Crystal	Space group	System	Theory	Remark	Volume per atom [Å³/atom]	measured
WMoCo6	P-6m2	-	PET-OMat-S (machine-learned potential)	-	11	-
K₄P₂Zn	R3̄m	-	DFT-PBEsol	-	33	volume = 34.53 Å³/atom (diffraction)
sodium cobalt oxide	Pmmn	uniaxially strained by -1% along [001]	MACE-MPA-0+D3(BJ) (machine-learned potential)	-	10	-
Al₃AsSb₂	I4̄m2	-	DFT (LDA)	-	26	-
La₂O₆RuTi	R3̄	-	DFT-PBE	-	12	-
Pb₄Pt	P4/nbm	at 1.5 GPa	EAM (force field)	doubtful: it relaxed to a cell whose proportions differ from the given one's by over 8%	28	Pb4Pt (P4/nbm) at ambient pressure: volume = 26.55 Å³/atom (diffraction)
HfN₂Zr	Amm2	-	MACE-MPA-0 (machine-learned potential)	-	12	-
MnP-type iron(III) phosphide	-	+1.5% (001) biaxial strain	DFT-PBEsol	-	11	unstrained FeP (Pnma): volume = 11.80 Å³/atom (diffraction)
Ba₃HfO₉Ti₂	P4/mmm	-	DFT-PBEsol	-	13	-
HfO₆SnSr₂	I4/m	-	PW91	-	14	-
Li₇NaO₄	P4̄3m	-	DFT-PBE	-	9	-
Ga₂La	P6/mmm	-	DFT-r2SCAN	-	24	volume = 23.72 Å³/atom (293 K, diffraction)